When AcKSe2 in #166 is calculated with GGA-PBEsol, the static k value is 11.9.
When 27R-CSi (+3% strain applied along the [1-100] axis) is calculated with MACE-MPA-0 (machine-learned potential) (remark: without LO-TO splitting), the highest-frequency Γ mode without LO–TO splitting is 863 cm^-1. As measured, unstrained CSi (3-layer polytype, F-43m) has a highest zone-centre phonon of 795 cm⁻¹ (Raman).
We ran r²SCAN on Cs2O6OsSr in #225 and found that its E_f is -1.85 eV/atom.
When C2NbW in #38 is calculated with SCAN, the calculated bandgap energy is 0.00 eV.
When ordered Cs0.5RbK0.5AuBi in #6 is calculated with GGA-PBEsol, the average volume per atom is 38.3 Å³/atom.
When Pb4Se2Te3Zn in #119 is calculated with GGA-PBEsol, the lowest optical phonon frequency at Γ (imaginary shown as negative) is -27.56 cm^-1.
When In2O6SnZn in #146 (+1.2% strain applied along the [0001] axis) is calculated with r²SCAN0, the calculated direct band gap is 4.087 eV.
When ordered ZnSnP1.5As0.5 in #5 is calculated with GGA-PBEsol, the E_f is -0.18 eV/atom.